r2SCAN predicts that Hf3MoC4 [Pm-3m] has a Poisson's ratio (Voigt–Reuss–Hill average) of 0.209, a longitudinal acoustic velocity (polycrystalline average) of 6.716 km s⁻¹, a polycrystalline shear wave velocity of 4.073 km s⁻¹ and a Debye temperature from elastic constants of 587.9 K. PBEsol predicts that Be2Cd3S3Se2 [R3m] has a direction-averaged hole mass m_h (harmonic mean) of 0.333 m₀, a VRH shear modulus G of 19.49 GPa, an E_Hill of 52.93 GPa, a c11 of 79.54 GPa and a c12 of 44.21 GPa. SCAN gives L12 PtNi3 [Pm-3m] (-2% biaxial strain in the (110) plane) a net magnetic moment μ of 0.72 μ_B/atom. In experiments on unstrained PtNi3 (Cu3Au type (L1_2), ordered, Pm-3m), the saturation moment per atom is 0.38 μB (annealed, ordered; extrapolated to 0 K). WC gives LaYPd2 [Fm-3m] (on the lattice of LaYAg2) a N(E) within ~0.2 eV of E_F of 0.752 states/eV per atom and a Fermi velocity averaged over the Fermi surface of 5.324 10⁵ m/s. HSE06 gives Ti4AsSiN2 [P-6m2] a c33 of 379.5 GPa, a c44 of 160.2 GPa, a Poisson's ratio (Voigt–Reuss–Hill average) of 0.272, a longitudinal acoustic velocity (polycrystalline average) of 7.930 km s⁻¹, a polycrystalline shear wave velocity of 4.436 km s⁻¹ and a Debye temperature from elastic constants of 635.4 K. PBEsol predicts that Y2Ti2GeSi [P4mm] has a ρλ perpendicular to the c-axis of 15.28 10⁻¹⁶ Ω m², a ρ_0λ along c of 35.33 10⁻¹⁶ Ω m², a Poisson's ratio (Voigt–Reuss–Hill average) of 0.273, a longitudinal acoustic velocity (polycrystalline average) of 5.624 km s⁻¹, a polycrystalline shear wave velocity of 3.141 km s⁻¹ and a Debye temperature from elastic constants of 382.5 K. MACE-MPA-0 (machine-learned potential) predicts that Sr3ZnO4 [Cmmm] has a softest optical mode frequency at q = 0 (negative if unstable) of -91.67 cm⁻¹. PET-MAD-S 1.6 (machine-learned potential) predicts that ScGa5N6 [P3m1] has a softest optical mode frequency at q = 0 (negative if unstable) of 60.27 cm⁻¹, a κ_l,avg (300 K) of 84.47 W/(m K), a lattice thermal conductivity κ_⊥ (normal to c) at 300 K of 99.47 W/(m K), a κ_L along the c axis at 300 K of 54.48 W/(m K) and a lattice thermal conductivity (κ_xx + κ_yy + κ_zz)/3 at 300 K with one isotope per element of 95.29 W/(m K). OFR2 gives WC-type ZrTe (+1.5% uniaxial strain along [11-20]) an average volume per atom of 23.8 A^3/atom. Experiment gives unstrained ZrTe (P-6m2) a volume of 23.68 Å³/atom (diffraction). HSE06 predicts that CdIn4Sb4S [R3m] has a computed bandgap energy of 0.29 eV. PBEsol gives BaBi2S4 [Cmcm] (on the lattice of SrBi2S4) a computed lowest direct bandgap of 0.839 eV. HSE06 gives Pb4SnSSe4 [R3m] a formation energy per atom of -0.55 eV per atom. optB88-vdW predicts that CsBi2F7 [Cmmm] (+0.75% uniaxial strain along [001]) has an average volume per atom of 20.3 A^3/atom. r2SCAN predicts that CdZnGaAl2 [I4mm] has a crystal density of 5.416 g/cm³, an average nearest-neighbor distance of 2.604 Å, a cell parameter a of 4.012 Å, a lattice parameter c of 11.49 Å and an average nearest-neighbor distance at the 16-coordinate Cd site of 3.297 Å. HSE06 gives In4P3Sb [R3m] a c44 of 26.91 GPa, a Poisson's ratio (Voigt–Reuss–Hill average) of 0.284, a theoretical Vickers hardness (H_v, empirical model) of 4.604 GPa, a longitudinal acoustic velocity (polycrystalline average) of 4.484 km s⁻¹, a polycrystalline shear wave velocity of 2.464 km s⁻¹ and a Debye temperature from elastic constants of 269.8 K. HSE06 gives Cu2SnSiO6 [Pmm2] (+2.25% shear strain between [100] and [010]) (remark: not the ground state) an average nearest-neighbor distance of 1.816 Å, a shortest Si–neighbor distance in the first coordination shell of 1.623 Å and a longest center-to-vertex distance in the Si coordination polyhedron of 1.682 Å. HSE06 predicts that MgCd3As8 [C222] has a computed bandgap energy of 1.22 eV. SCAN+rVV10 gives 1T-TiTe2 [P-3m1] an average volume per atom of 27.2 A^3/atom. When it is measured, the volume is 26.76 Å³/atom (diffraction). PBEsol predicts that Ta3V2W [Cmmm] (on the lattice of Ta3Nb2W) has a softest optical mode frequency at q = 0 (negative if unstable) of 96.35 cm⁻¹. r2SCAN predicts that InAl4Sb5 [I-4m2] has a softest optical mode frequency at q = 0 (negative if unstable) of 43.08 cm⁻¹, a ⟨ε_∞⟩ of 10.92 and a zero-frequency electronic refractive index (directional average) of 3.304. HSE06 gives zinc-blende SiGe [F-43m] an average volume per atom of 21.3 A^3/atom. PBEsol predicts that Cd2SSe [R3m] (-1.5% biaxial strain in the (0001) plane) has a total energy per atom referenced to zero strain of 3.498 meV/atom and an average in-plane normal stress (+ tensile, − compressive) of -1.396 GPa. PBEsol predicts that Hf2RuN3 [Immm] has a formation energy per atom of -1.14 eV per atom. RPA@r²SCAN predicts that Ti3GaB [Pm-3m] has a formation energy per atom of -0.42 eV per atom.